Calculated properties

formula; symmetry; case; functional; remark; result; experiment
In₂MnO₄; No. 227; -; r²SCAN+U; -; heat of formation -1.95 eV atom⁻¹; -
AsGe; No. 194; -; r2SCAN meta-GGA; -; "mass density 4.81 g/cc; ΔE vs. competing phases 18 meV/atom; cohesive energy Ec 3.42 eV atom⁻¹"; AsGe (tetragonal high-pressure phase (distorted NaCl), quenched, I4mm): density = 6.1 g/cm³ (X-ray density)
(111) As₈Ni₉ surface; No. 225; no spin; DFT (PBEsol); -; work function 4.47 eV; -
Hg4Ir4O13; F-43m; -; r2SCAN meta-GGA; -; "mass density 11.23 g/cc; ΔE vs. competing phases 45 meV/atom; cohesive energy Ec 3.88 eV atom⁻¹; density of states at the Fermi level 0.37 per eV per atom"; -
AgAuO₄Sc₂; No. 59; -; HSE06 hybrid DFT; -; "theoretical lowest direct bandgap 3.40 eV; theoretical band gap with SOC 3.03 eV"; -
LiWO2; P-1; interstitial H; the study of a defect (r²SCAN, against HSE06's band edges); -; energy of formation of the defect with the Fermi energy at the gap centre, in the growth limit that favours it 3.18 eV; -
Bi₂CHf₃N; No. 160; -; r2SCAN meta-GGA; -; mean atomic volume 19.3 Å^3/atom; -
SiTi; No. 4; -; r2SCAN meta-GGA; -; heat of formation -0.57 eV atom⁻¹; SiTi (Pnma): formation enthalpy = -145 kJ/mol (direct reaction calorimetry)
F₂₃IP₈Pt₂; No. 8; -; HSE06+D3; -; theoretical energy gap 4.58 eV; -
Sr3Sb2O6; R-3; -; HSE06 hybrid DFT; -; theoretical energy gap 4.03 eV; -
Hf5Tl2B8; P-6m2; -; DFT (PBEsol); -; heat of formation -0.84 eV atom⁻¹; -
Ba₂CeO₆Th; No. 14; -; r2SCAN meta-GGA; -; "elastic shear modulus 51 GPa; Young's modulus of elasticity 134 GPa"; -
Mg₂₃Tb₆; No. 225; -; BEEF-vdW; 4f moments left out; magnetic moment 0.00 μB per atom; -
C₇Na₂Ta₆; No. 166; -; r2SCAN meta-GGA; -; "mass density 10.45 g/cc; ΔE vs. competing phases 148 meV/atom; cohesive energy Ec 7.25 eV atom⁻¹; density of states at the Fermi level 0.16 per eV per atom"; -
Ru2GaGe; Fm-3m; interstitial H; r2SCAN meta-GGA; -; change in the cell's net magnetic moment due to a single hydrogen interstitial 0.00 Bohr magnetons; -
Hf₃Ni₆Si₈; No. 123; -; r2SCAN meta-GGA; -; bulk modulus B0 182 GPa; -